DFT results

- Fe2PtPd [P4/mmm, No. 123], -3% biaxial strain in the (100) plane: PBEsol calculated VBM–CBM gap 0.00 eV
- Ru3Ir [Imm2, No. 44], -0.8% biaxial strain in the (100) plane: PBEsol volume per atom 13.3 A^3/atom
- PbTiO4 [Cmmm, No. 65]: SCAN E_f -2.13 eV per atom
- K2Br3 [R-3c, No. 167], at 8 GPa: PBEsol relative change in volume ΔV/V0 -28.06 %
- anatase (titania), -2% uniaxial strain along [001]: revPBE calculated VBM–CBM gap 2.00 eV; vs measured: unstrained TiO2 (anatase, I41/amd): band gap 3.2 eV
- TiNbAlC [P-3m1], +2.4% uniaxial strain along [1-100]: LDA energy relative to the unstrained structure 7.036 meV/atom, axial stress under uniaxial loading (tensile positive) 6.871 GPa
- ordered Cd2Sn0.5Si0.5O4 [I-4, No. 82], +0.75% uniaxial strain along [001]: PBEsol volume per atom 14.5 A^3/atom
- SnGeO4 [Pnc2], -1.5% biaxial strain in the (001) plane: PBEsol calculated smallest direct gap 1.583 eV
- VMn3O8 [Pmmm, No. 47], +1.5% biaxial strain in the (010) plane, other dimensions held: PBE (remark: doubtful) nearest-neighbor distance averaged over all atoms 1.913 angstrom, min. O–1NN distance 1.903 angstrom, largest O–ligand distance in the first coordination shell 1.973 angstrom
- FePtPdNi [Pmmm, No. 47]: r2SCAN magnetic moment per atom 1.24 μB/atom
- HgPbO3 [Cmcm, No. 63]: SevenNet-0 (machine-learned potential) E_f -0.59 eV per atom
- ordered GaP0.5As0.5 [Pmn21, No. 31], +2% biaxial strain in the (001) plane, other dimensions held: PBEsol nearest-neighbor distance averaged over all atoms 2.405 angstrom, min. As–1NN distance 2.462 angstrom, largest As–ligand distance in the first coordination shell 2.482 angstrom
- SbNbO4 [Cmmm], at 8 GPa: PET-OMat-S (machine-learned potential) volume per atom 13.2 A^3/atom; vs measured: SbNbO4 (Pna21) at ambient pressure: volume 13.47 Å³/atom (diffraction)
- Pa3Sb4 [I-43d], +1% uniaxial strain along [110]: r2SCAN volume per atom 27.4 A^3/atom
- Au3Cu3Sn2 [P-6m2, No. 187], -1% biaxial strain in the (0001) plane: r2SCAN+SOC calculated VBM–CBM gap 0.00 eV
- AlCu [R-3m, No. 166], +0.8% biaxial strain in the (10-10) plane: PET-MAD-S 1.6 (machine-learned potential) energy relative to the unstrained structure 1.006 meV/atom, average in-plane stress (σxx + σyy)/2 (tensile > 0) 1.496 GPa
- wurtzite magnesia: PBEsol effective mass of electrons 0.34 m_e
- KVAs [P4/nmm]: PBEsol volume per atom 26.8 A^3/atom
- AlBAs2 [P-6m2, No. 187]: PBE+D3(BJ) crystallographic density Dx 3.479 g/cc, nearest-neighbor distance averaged over all atoms 2.191 angstrom, cell length a 3.795 angstrom, length of lattice vector c 7.180 angstrom, mean As-site bond distance (CN = 3) 2.191 angstrom
- yttrium monoiodide (YI) [P-3m1, No. 164]: rVV10 (remark: without LO-TO splitting) top zone-centre optical mode 196 cm-1
- SnBiSbTe4, 2D form, +2% uniaxial strain in its plane, at right angles to a shortest lattice vector: PBEsol effective mass of electrons 0.11 m_e
- In3Ga3P5As [P3m1]: PET-MAD-S 1.6 (machine-learned potential) (remark: without LO-TO splitting) top zone-centre optical mode 376 cm-1
- Ru5Ni [P-3m1, No. 164]: PBEsol volume per atom 12.9 A^3/atom
- ordered Mg0.5Zn0.5Te [R3m, No. 160]: PBEsol volume per atom 30.6 A^3/atom